Simulation summary

At the rev-vdW-DF2 level, ZrSe2 in R-3m (same cell size and shape as SnSe2) shows a theoretical VBM–CBM gap of 0.29 eV. Experiment gives unstrained ZrSe2 (1T, P-3m1) a band gap of 1.2 eV.
At the r2SCAN meta-GGA level, MoRh3Al2 in P4/mmm (+1.5% [001] uniaxial strain) shows a total energy per atom referenced to zero strain of 2.559 meV/atom and a uniaxial stress σ (positive in tension) of 3.570 GPa.
According to DFT (PBEsol), In5AlP4Sb2 in Pmm2 (remark: doubtful: the gap is so narrow that the bands may be crossed or inverted) has a theoretical minimum direct band gap of 0.035 eV.
At the r2SCAN meta-GGA level, K2Li2HfS4 in C2/m (+3.38% shear strain between [010] and [001]) (remark: doubtful) shows a CBM effective mass of 0.55 m₀.
According to RPA@r2SCAN, NbZn2Co in P4/mmm (remark: doubtful: it includes the strain energy of another functional's geometry) has a formation energy per atom of 0.02 eV per atom.
At the DFT (PBEsol) level, In2CaGe in Fm-3m shows a formation energy per atom of -0.16 eV per atom.
At the WC level, ScInN2 in P3m1 (-3.6% uniaxial strain along [0001], other dimensions held) shows a CBM effective mass of 0.20 m₀.
At the r2SCAN meta-GGA level, Al2PbZrO6 in R3 (R3 configuration, 54% heteroatomic pairs) shows a V/N of 11.1 Å^3/atom.
According to r2SCAN meta-GGA, Al2GaN2As in I4mm has a V/N of 12.5 Å^3/atom.
At the DFT (PBEsol) level, Zr2Fe2GeSb in I-42d shows a theoretical VBM–CBM gap of 0.00 eV.
At the DFT (PBEsol) level, BeZn2Te3 in Cmc21 shows a median optical transition energy of 4.506 eV.
According to DFT (PBEsol), H8Zn3P2O12 in P21/c (remark: without LO-TO splitting) has a highest-frequency Γ mode without LO–TO splitting of 3026 cm⁻¹.
At the LDA+U level, NdCuSn3 in I4mm (remark: not the ground state; doubtful: the cell isn't fully relaxed) shows an electronic DOS in a window of about ±0.2 eV centered on the Fermi energy of 0.335 states/eV per atom, a degree of spin polarisation around EF of 19.48 % and a maximum local spin moment of 3.852 μ_B.
According to DFT (PBEsol), Co4Zn in I4/m (120° magnetic spiral) has a mean nearest-neighbour distance of 2.428 angstrom.
At the rVV10 level, C7H7NO3Se in P-1 shows an arithmetic mean of the Voigt and Reuss shear moduli of 4.85 GPa, a VRH Young's modulus of 13.28 GPa and a Poisson's ratio from the Hill-averaged bulk and shear moduli of 0.369.
According to r2SCAN meta-GGA, HgIn4Sb4Se in R3m (+0.8% [11-20] uniaxial strain) has a V/N of 34.4 Å^3/atom.